With MACE-MPA-0 (machine-learned potential), we obtain for FeMnB$_2$ (Imm2, No. 44) a volume per atom of 8.7 Å³/atom. With r2SCAN meta-GGA, we obtain for BaAs2 (C2/c) a volume per atom of 29.0 Å³/atom. As measured, BaAs2 (Pc) has a volume of 28.99 Å³/atom (diffraction).